Computed values

HSE06 hybrid DFT run on cobalt monoxide (space group No. 166) finished: ε∞ = 4.91, refractive index n = 2.22, optical birefringence = 0.012, sub-gap reflectivity R = 0.143, high-frequency polarizability α∞ = 2.61 Å³ per formula unit [measured: CoO (Fm-3m): electronic permittivity 5.3 (experimental column of Table I), refractive index 2.3 (at 589 nm)]